In experiments on SnSe (Fm-3m) at ambient pressure, the volume is 27.27 Å³/atom (diffraction). Within HSE06, rock-salt tin(II) selenide (Fm-3m) (at 2 GPa) is found to have a volume of 26.1 Å³/atom.

Within GFN1-xTB (tight binding), AlGa4NAs4 (R3m) is found to have a volume of 21.3 Å³/atom.

Ru₂NiCuAl₂ (P4mm) (at 5 GPa) was studied in PBEsol, where its volume equals 12.2 Å³/atom.

BaSr₂CaTe₄ (P2/m) was studied in r2SCAN, where its volume equals 38.1 Å³/atom.